{"formula": "cubic barium stannate", "sg": "Pm-3m", "case": "[001] axis strained uniaxially by -0.5%", "xc": "HSE06@PBE", "calculated bandgap energy [eV]": 2.54, "experiment": "unstrained BaSnO3 (cubic perovskite, Pm-3m): band gap = 2.99 eV (single crystal, 300 K, optical absorption)"}
{"formula": "Al2B3N5", "sg": "Cm", "case": "-1.5% biaxial strain in the (001) plane", "xc": "HSE06", "calculated bandgap energy [eV]": 3.81}
{"formula": "Lu2InGaO6", "sg": "P-3m1", "case": "on the lattice of Sc2InGaO6", "xc": "vdW-DF-C09", "calculated bandgap energy [eV]": 1.46}
{"formula": "Al4PAs3", "sg": "R3m", "xc": "PBEsol", "calculated bandgap energy [eV]": 1.27}
{"formula": "Zr2NSe", "sg": "P4/mmm", "xc": "PBE", "calculated bandgap energy [eV]": 0.00}
{"formula": "GeSi5N8", "sg": "Pm", "xc": "PBE+D3(BJ)", "calculated bandgap energy [eV]": 4.04}
{"formula": "KAlMo2O8 (potassium aluminum molybdate)", "sg": "P-3m1", "case": "+2.4% (0001) biaxial strain", "xc": "PBE", "calculated bandgap energy [eV]": 3.85}
{"formula": "Hf2NbC2N", "sg": "P3m1", "xc": "r2SCAN+rVV10", "calculated bandgap energy [eV]": 0.00}
{"formula": "NaAlTe2", "sg": "I4/mcm", "case": "-1% (001) biaxial strain", "xc": "PBEsol", "calculated bandgap energy [eV]": 1.20}
{"formula": "Na2PtCl6", "sg": "Fm-3m", "xc": "GW (G0W0 from PBE)", "calculated bandgap energy [eV]": 3.76}
{"formula": "Ni3Al5", "sg": "P4/mmm", "xc": "LDA", "calculated bandgap energy [eV]": 0.00}
{"formula": "WZ indium phosphide", "xc": "PBE0", "calculated bandgap energy [eV]": 1.95, "experiment": "InP (P63mc): band gap = 1.42 eV (nanostructure, 300 K, photoluminescence)"}
{"formula": "SnGeO2", "sg": "Cm", "xc": "HSE06@PBE", "calculated bandgap energy [eV]": 2.42}
{"formula": "InGaAl2Sb4", "sg": "P-4m2", "case": "[110] axis strained uniaxially by -2%", "xc": "HSE06@PBE", "calculated bandgap energy [eV]": 0.88}
{"formula": "Hf2ZrSe6", "sg": "P-3m1", "case": "+1.2% (0001) biaxial strain", "xc": "r²SCAN", "calculated bandgap energy [eV]": 0.49}
{"formula": "α-cesium lead iodide", "xc": "GW (G0W0 from PBE)", "calculated bandgap energy [eV]": 2.20}